First-principles data

When Ti3Mo3C4 (P3m1, No. 156) is calculated with WC, the computed VBM–CBM gap is 0.00 eV. When Ag5Cu3 (P2/m) is calculated with HSE03, the computed VBM–CBM gap is 0.00 eV. We ran r2SCAN meta-GGA on In2SnGeGa2Te6 (Amm2) and found that its computed VBM–CBM gap is 0.00 eV. We ran WC on Sc4PtAg3 (P4/mmm) and found that its computed VBM–CBM gap is 0.00 eV. We ran GW (G₀W₀@HSE06) on C2H6N10O2 (P-1) (at 4.5 GPa) and found that its computed VBM–CBM gap is 5.78 eV. Experimentally, unstrained CaMoO4 (tetragonal scheelite, I41/a) has a band gap of 3.79 eV (powder, UV-vis diffuse reflectance). When scheelite-type CaMoO4 (+2.25% shear strain between [110] and [001]) is calculated with GW (G₀W₀@PBE), the computed VBM–CBM gap is 5.60 eV. When TaCo3 (R-3m, No. 166) is calculated with SCAN, the computed VBM–CBM gap is 0.00 eV. When MnCrB8 (P2/m, No. 10) is calculated with HSEsol, the computed VBM–CBM gap is 0.00 eV.